Computed values

According to DFT (PBE), ordered In$_{0.8}$Ga$_{0.2}$Sb (Imm2) (-2.4% uniaxial strain along [001]) has an average volume per atom of 35 Å³/atom. According to DFT (PBE), ordered Hf$_{0.5}$Zr$_{0.5}$N (P3m1) has a configurational energy relative to the ordered P-6m2 structure containing 17% unlike pairs of -0.862 meV/atom. According to DFT (PBE), TaNb3Sb4 (Pmm2) has a B$_{0}$ of 129 GPa. According to DFT (PBE), half-Heusler MgAuSn (F-43m) has a crystal density of 8.174 g/cc, a mean nearest-neighbour (NN) spacing of 2.820 Å, an a-axis length of 6.513 Å and a ⟨d⟩ from the Mg site to its 4 NNs of 2.820 Å. When MgAuSn (F-43m) is measured, a = 6.41 Å (diffraction).